Experimentally, unstrained Ga0.5In0.5P (CuPt-ordered, R3m) has a band gap of 1.85 eV (298 K, ordered alloy, smallest gap observed). At the HSE06 level, InGaP2 (R3m) (with the lattice vectors of InGaAs2) shows a calculated E_g (direct) of 0.641 eV. At the optB88-vdW level, MoReS3Se (Pmm2) (under biaxial strain of -2.4% in the (010) plane) shows a D(E) averaged from about 0.4 eV below to about 0.4 eV above E_F of 0.390 states/eV per atom. At the PET-OMat-S (machine-learned potential) level, Fe2Co2Pd3Ni (P2/m) (under biaxial strain of -0.8% in the (001) plane) shows an energy difference ΔE with respect to the unstrained lattice of 1.739 meV/atom and an average in-plane stress (tensile positive) of -2.659 GPa. Measurements on GeZr3O8 (I-42m) find a volume of 10.91 Å³/atom (diffraction). According to MACE-MPA-0 (machine-learned potential), GeZr3O8 (P-4m2) has an average volume per atom of 11 Å³ per atom. At the vdW-DF-cx level, Cd3HgZn2Se6 (P3m1) (under biaxial strain of +1.5% in the (0001) plane) (remark: doubtful: the gap is so narrow that the bands may be crossed or inverted) shows a calculated band-gap energy of 0.1 eV. At the r2SCAN level, W4N3 (I4/mmm) (at p = 4 GPa) shows a lattice parameter a of 4.232 Å, a c-axis length of 8.627 Å, a density ρ of 16.71 g/cm^3 and a nearest-neighbor distance averaged over all atoms of 2.125 Å. According to Stillinger-Weber (force field), CdZn2S2Te (P3m1) (+1% equibiaxial strain in (11-20), other strain components zero) has an energy difference ΔE with respect to the unstrained lattice of 2.786 meV/atom and an average in-plane stress (tensile positive) of 1.798 GPa. At the LDA level, MgB2SnO6 (R-3) shows a direction-averaged optical dielectric constant of 3.492, a direction-averaged n(0) of 1.869 and a birefringence Δn (n_e − n_o) of -0.158. At the PBEsol level, Sc2AlBiO6 (R3) (R3 ordered phase, 88% dissimilar pairs) shows a density ρ of 5.987 g/cm^3, a nearest-neighbor distance averaged over all atoms of 2.011 Å, a lattice parameter a of 5.343 Å and a c-axis length of 28.40 Å. According to PET-OMat-S (machine-learned potential), Nb4CrN5 (I4/mmm) (remark: not the ground state) has a lowest zone-centre optic mode frequency (negative when imaginary) of -152.3 cm^-1. At the SevenNet-0 (machine-learned potential) level, Zr6C5N (P-3m1) shows a lowest zone-centre optic mode frequency (negative when imaginary) of 81.97 cm^-1. Experiment gives CrAs (B31 (MnP type), Pnma) a density of 6.81 g/cm³. According to PBEsol, NiAs-type CrAs (P63/mmc) has a lattice parameter a of 3.579 Å, a c-axis length of 5.519 Å, a density ρ of 6.883 g/cm^3 and a nearest-neighbor distance averaged over all atoms of 2.485 Å. According to PBEsol, SnAl2GeO6 (R3) (-1.2% biaxial strain in the (0001) plane) has a m_h* (harmonic average over directions) of 1.500 m_e, an energy difference ΔE with respect to the unstrained lattice of 4.306 meV/atom and an average in-plane stress (tensile positive) of -5.344 GPa. According to PBE, BaFe2PbO6 (P4/mmm) (with the lattice vectors of SrFe2PbO6) has a D(E) averaged from about 0.2 eV below to about 0.2 eV above E_F of 0.220 states/eV per atom, a spin polarization around the Fermi energy of -13.16 % and a largest on-site spin moment of 2.779 μB. According to r²SCAN+rVV10, Al6PAs3Sb2 (Pmm2) (-1.2% uniaxial strain parallel to [010]) has a calculated E_g (direct) of 0.982 eV. At the PET-MAD-S 1.6 (machine-learned potential) level, TiSiC2 (P63mc) (under biaxial strain of -1.5% in the (0001) plane) shows a lowest zone-centre optic mode frequency (negative when imaginary) of 116.0 cm^-1. According to PBEsol, SnSi5 (Imm2) (at p = 0.5 GPa) has a lattice parameter a of 3.957 Å, a unit-cell parameter b of 11.87 Å, a c-axis length of 5.614 Å, a density ρ of 3.264 g/cm^3, a nearest-neighbor distance averaged over all atoms of 2.381 Å and a minimum first-shell coordination distance d_min of Sn of 2.543 Å. At the PET-MAD-S 1.6 (machine-learned potential) level, NbTaB2 (P4/mmm) shows a formation enthalpy of -0.7 eV/atom. When Si (Fd-3m) is measured, the shear modulus is 66.7 GPa (298 K, Voigt-Reuss-Hill average), the Poisson's ratio is 0.223 (isotropic aggregate from single-crystal elastic data) and the longitudinal speed of sound is 9.04 km/s. When Si (cubic, Fd-3m) is measured, the Knoop hardness is 1150 kgf/mm² (298 K). When Si (diamond, Fd-3m) is measured, the Young's modulus is 160 GPa. At the LDA level, R8 silicon (R-3) shows a Hill-averaged shear modulus G_H of 67.43 GPa, a Young's modulus (Voigt–Reuss–Hill average) of 161.7 GPa, a total energy with respect to the diamond structure of 134.9 meV/atom, a Poisson's ratio (Hill) of 0.199, a Vickers hardness (empirical model) of 10.18 GPa and a polycrystalline longitudinal elastic wave velocity v_l of 8.186 km/s. At the r2SCAN level, WMoN2 (P3m1) (under biaxial strain of +3% in the (0001) plane) shows a lattice parameter a of 2.933 Å, a c-axis length of 22.61 Å, a density ρ of 12.13 g/cm^3, a nearest-neighbor distance averaged over all atoms of 2.182 Å, a minimum first-shell coordination distance d_min of N of 2.149 Å and a longest N–X distance (X = first-shell neighbor) of 2.273 Å. At the PET-OMAD-S (machine-learned potential) level, GeSi9 (R3m) (under biaxial strain of -0.75% in the (0001) plane) shows an energy difference ΔE with respect to the unstrained lattice of 1.355 meV/atom and an average in-plane stress (tensile positive) of -1.445 GPa. According to rVV10, CrNbS4 (P-6m2) (under biaxial strain of +1.2% in the (0001) plane) (remark: doubtful) has a D(E) averaged from about 0.2 eV below to about 0.2 eV above E_F of 0.560 states/eV per atom, an energy difference ΔE with respect to the unstrained lattice of 3.664 meV/atom and an average in-plane stress (tensile positive) of 2.582 GPa. At the RPBE+D3 level, CsSnClI2 (Pmmm) shows a m_e* of 0.73 m_e. According to r2SCAN, CuZnO2 (P-4m2) has a net magnetic moment μ of 0.2 μ_B/atom.